Computed values

crystal, space group, case, functional, remark, highest-frequency Γ mode without LO–TO splitting [cm⁻¹], observed
CuAl5, P-3m1, -3% uniaxial strain along [0001], r2SCAN, without LO-TO splitting, 363, -
rhombohedral In2Al3P2As3, R3m, -, GFN1-xTB (tight binding), without LO-TO splitting, 424, -
monoclinic Sn4S5SeTe2, Cm, -, PET-OMAD-S (machine-learned potential), without LO-TO splitting, 294, -
cubic Ti3Cu, Pm-3n, -, EAM (force field), without LO-TO splitting, 439, -
monoclinic cadmium sulphite (CdSO3), P2_1/m, -, PBEsol, without LO-TO splitting, 932, -
hexagonal Ti2CO, P-6m2, -, SevenNet-0 (machine-learned potential), without LO-TO splitting, 519, -
orthorhombic K2NaAlAs2, Ibam, -, PET-MAD-S 1.6+D3(BJ) (machine-learned potential), without LO-TO splitting, 348, -
hexagonal bismuth telluride chloride (BiTeCl), P6_3mc, uniaxial strain ε = -0.75% along [0001], rVV10, without LO-TO splitting, 186, -
fluorite-type purple gold, -, uniaxial strain ε = +0.8% along [001], PET-OMat-S (machine-learned potential), without LO-TO splitting, 235, -
rhombohedral GaInAsSb, R3m, uniaxial strain ε = +1.5% along [0001], LDA, without LO-TO splitting, 240, -
hexagonal WSSe, P-6m2, biaxially strained by -1.6% in the (0001) plane, GFN1-xTB (tight binding), without LO-TO splitting, 454, "WSSe (Janus 2H-type monolayer, P3m1): highest zone-centre phonon 420 cm⁻¹ (monolayer, 298 K, Raman)"
Ga2TeSe, -, sheet, r2SCAN, without LO-TO splitting, 291, -
rhombohedral AlIn2GaO6, R3, same cell size and shape as ScIn2GaO6, MACE-MPA-0 (machine-learned potential), without LO-TO splitting, 557, -
hexagonal Na2MgCd, P6_3/mmc, -, MACE-MPA-0 (machine-learned potential), without LO-TO splitting, 187, -
tetragonal hafnium titanate (HfTiO4), I-4m2, -, PBE, without LO-TO splitting, 660, -
trigonal Pb3Si, P3m1, -, PET-OMat-S (machine-learned potential), doubtful: it relaxed to a cell whose proportions differ from the given one's by over 8%; without LO-TO splitting, 266, -